Calculated properties

compound, space group, case, theory, result, lab value
SrCaIr4Ge4, Cmmm, +1% biaxial strain in the (001) plane, SCAN, volume 18.3 Å³/atom, -
luzonite-type InGa₃P₄, -, -, HSE06, formation energy -0.44 eV/atom, -
AlIn4P4Sb, P1, -, PBEsol, volume 25.9 Å³/atom, -
Sc₂Se₂Te, R3̄m, -, LDA (VWN), calculated band gap 0.89 eV, -
HfPt₂Au, P4/mmm, -, HSE06, calculated band gap 0.00 eV, -
TiP₂O₆F₂, P3̄m1, -, rVV10, volume 13.0 Å³/atom, -
WRhPt, Imm2, -, PBEsol, "density of states within about 0.2 eV of the Fermi level 0.588 states/eV per atom; mean Fermi velocity 5.711 10⁵ m/s; shear modulus (Hill average) 159.4 GPa; Young's modulus (Hill average) 410.1 GPa; Drude plasma energy (mean over directions) 6.381 eV; resistivity times mean free path, ρλ (mean over directions) 8.140 10⁻¹⁶ Ω m²", -
LaRh₂B₂C, I4/mmm, -, HSE06, lowest optical phonon at the zone centre (negative if imaginary) 109.9 cm⁻¹, -
CaZnRuSi₂, I4̄m2, -, r²SCAN, volume 16.8 Å³/atom, -
ScZrAu₆, P4/mmm, same cell size and shape as ScZrRh₆, vdW-DF3-opt1, density of states within about 0.2 eV of the Fermi level 0.867 states/eV per atom, -
3C-barium ruthenium trioxide, -, -, PBEsol, density 7.589 g/cm³; mean distance to the nearest neighbour 2.150 Å; lattice constant a 3.972 Å; mean distance from the Ru site to its 6 nearest neighbours 1.986 Å, a = 4.006 Å (powder X-ray diffraction)
SrRhCl₆, R3̄m, -, PBEsol+DMFT, calculated band gap 0.00 eV, -